Computed values

S1 Se3 W2 (Cm, No. 8) by PET-OMat-S+D3(BJ) (machine-learned potential) -> volume 19.4 A^3/atom
FeCoAl2 (Fm-3m) by DFT-PBE -> volume 11.7 A^3/atom
Co1 Ru1 Si3 W1 Zr3 (Pm, No. 6) by DFT-PBE -> volume 15.9 A^3/atom
Ge6 Pb5 Si8 Sn1 (Pm, No. 6) by PET-MAD-S 1.6 (machine-learned potential) -> volume 26.7 A^3/atom
Al1 N4 Sc2 Y1 (P2/m, No. 10) by SevenNet-l3i5 (machine-learned potential) -> volume 11.8 A^3/atom
Hf1 S4 Sn1 (Pc, No. 7) by MACE-MPA-0 (machine-learned potential) -> volume 20.5 A^3/atom
diamond cubic Si (Fd-3m) by DFT (r2SCAN) -> volume 20.1 A^3/atom; vs lab value: volume 20.02 Å³/atom (300 K, diffraction)
4H-germanium by PET-OMat-S (machine-learned potential) -> volume 24.0 A^3/atom; vs lab value: Ge (Fd-3m): volume 22.64 Å³/atom (298 K, diffraction)
In2Al3As5 (Imm2) by DFT-PBEsol -> volume 24.8 A^3/atom
beta-silicon nitride (P63/m, No. 176) by DFT (r2SCAN) -> volume 10.4 A^3/atom; vs lab value: volume 10.40 Å³/atom (295 K, diffraction)
chalcopyrite zinc silicon arsenide by DFT-PBE -> volume 22.2 A^3/atom
Be2 S1 Se1 (P-4m2, No. 115) by MACE-MPA-0 (machine-learned potential) -> volume 16.1 A^3/atom